First-principles data

DFT-PBEsol gives Mn2PrGeSi (I4mm) a DOS within ~0.2 eV of E_F of 1.423 states/eV per atom, a spin polarization near E_F of 64.75 % and a largest on-site spin moment of 1.770 μB.

PBE0-1/3 predicts that GeClBr (Pnma) (on the lattice of GeClI) has a calculated minimum direct band gap of 4.716 eV.

rev-vdW-DF2 predicts that ScLaSb (P4/nmm) has a calculated electronic band gap of 0.00 eV.

MACE-MPA-0 (machine-learned potential) gives AgCs3Br2 (I4/mmm) a bulk modulus B_0 of 6 GPa.

DFT-PBEsol gives Ga2AgLiS4 (I-42m) (remark: without LO-TO splitting) an ω_max(Γ) of 407 cm^-1.

DFT-PBEsol predicts that pyrite-type lead(IV) oxide (remark: without LO-TO splitting) has an ω_max(Γ) of 535 cm^-1. Measurements on PbO2 (P42/mnm) find a highest zone-centre phonon of 653 cm⁻¹ (Raman).

optB88-vdW gives ordered SrGe0.5Si0.5N2 (I-4) a V/N of 14.1 Å³/atom.

DFT-HSE06 gives ZnTi3O (P6_3/mmc) a calculated electronic band gap of 0.00 eV.

DFT-PBEsol predicts that CaFeF6 (R-3) has a frequency of the lowest Γ-point optical mode (negative values denote imaginary frequencies) of -159.9 cm^-1.

DFT-r2SCAN gives Sc9Hf2Zr (Immm) (-0.75% uniaxial strain along [010]) (remark: without LO-TO splitting) an ω_max(Γ) of 210 cm^-1.

PET-OMat-S+D3(BJ) (machine-learned potential) gives GaAuTe2 (I-42d) a Hill shear modulus of 19.26 GPa, a Hill-averaged Young's modulus of 51.51 GPa, an elastic stiffness coefficient c11 of 70.09 GPa, an elastic stiffness coefficient c12 of 45.67 GPa, an elastic stiffness coefficient c13 of 44.39 GPa and an elastic stiffness coefficient c33 of 65.29 GPa.

DFT-HSE06 predicts that In2Ag2MgSr (P-3m1) (sheared by +1.5% between the [1-100] and [0001] axes) (remark: without LO-TO splitting) has an ω_max(Γ) of 179 cm^-1.

DFT-r2SCAN predicts that PbThRb2S4 (P2/m) has a formation energy per atom of -1.66 eV atom⁻¹.

PET-OMat-S (machine-learned potential) gives anatase-type zirconium dioxide (at a pressure of 12 GPa) a V/N of 13.7 Å³/atom. Measurements on ZrO2 (P21/c) at ambient pressure find a volume of 11.72 Å³/atom (diffraction).

MACE-MPA-0 (machine-learned potential) gives ordered Cd0.375Hg0.625S0.75Se0.25 (P3m1) a bulk modulus B_0 of 46 GPa.

DFT-PBEsol predicts that ordered Sc0.25In0.5Ga0.25N (C2/m) (+3% (010) biaxial strain, out-of-plane dimension fixed) has an average of the two in-plane principal stresses (tension taken as positive) of 11.42 GPa.

PBEsol+SOC gives FeLa3O (Pm-3m) a DOS within ~0.4 eV of E_F of 1.320 states/eV per atom, a largest on-site spin moment of 2.913 μB and a largest absolute orbital contribution to an atom's magnetic moment of 0.104 μB.

DFT-r2SCAN predicts that WZr2HfN4 (Pmm2) has a DOS within ~0.2 eV of E_F of 0.355 states/eV per atom.

PET-MAD-S 1.6 (machine-learned potential) gives cristobalite-type aluminium phosphate (I-4) (under uniaxial strain of +2.25% in the [100] direction, other dimensions fixed) a strain energy per atom of 1.884 meV atom⁻¹ and a uniaxial stress (+ tensile, − compressive) of 1.709 GPa.

PET-OMat-S (machine-learned potential) predicts that BaSbSi (P-6m2) has a V/N of 32.1 Å³/atom.

HSE12s gives Ga4Cu2Sc (R-3m) a DOS within ~0.2 eV of E_F of 0.230 states/eV per atom.

DFT-PBEsol predicts that TaMgN2 (R-3m) has a θ_D^el of 626.5 K.

optB88-vdW predicts that La4S2TeSeH4 (C2/m) (remark: doubtful: it includes the strain energy of another functional's geometry) has a formation energy per atom of -1.61 eV atom⁻¹.

DFT-HSE06 predicts that Sr3MgIn2 (P4/mmm) has a formation energy per atom of -0.33 eV atom⁻¹.

DFT-r2SCAN predicts that Al5ScN6 (P3m1) ((0001) in-plane biaxial strain of -3%) has a strain energy per atom of 28.23 meV atom⁻¹ and an average of the two in-plane principal stresses (tension taken as positive) of -14.09 GPa.

DFT-HSE06 predicts that ordered GaP0.75As0.25 (Pmm2) has a V/N of 20.9 Å³/atom.

SevenNet-l3i5 (machine-learned potential) gives MgMo2Pt3 (P4/mmm) a bulk modulus B_0 of 195 GPa.

r2SCAN+SOC predicts that AuZn (P-3m1) (3:3 superlattice) has a DOS within ~0.4 eV of E_F of 0.292 states/eV per atom.

MS1 gives magnesium boron nitride (P4/mmm) (under uniaxial strain of +1.2% in the [110] direction) a strain energy per atom of 0.550 meV atom⁻¹ and a uniaxial stress (+ tensile, − compressive) of 1.573 GPa.

DFT-PBEsol predicts that PdPtCo2Si2 (P4mm) has a DOS within ~0.2 eV of E_F of 0.761 states/eV per atom, a Hill shear modulus of 72.28 GPa, a Hill-averaged Young's modulus of 196.2 GPa, an elastic stiffness coefficient c11 of 291.7 GPa, an elastic stiffness coefficient c12 of 179.7 GPa and an elastic stiffness coefficient c13 of 192.8 GPa.

DFT-HSE06 predicts that Al8LaMg3 (P3m1) has a DOS within ~0.4 eV of E_F of 0.343 states/eV per atom.

PBEsol+SOC gives Rh4Ni (I4/m) a DOS within ~0.2 eV of E_F of 1.529 states/eV per atom.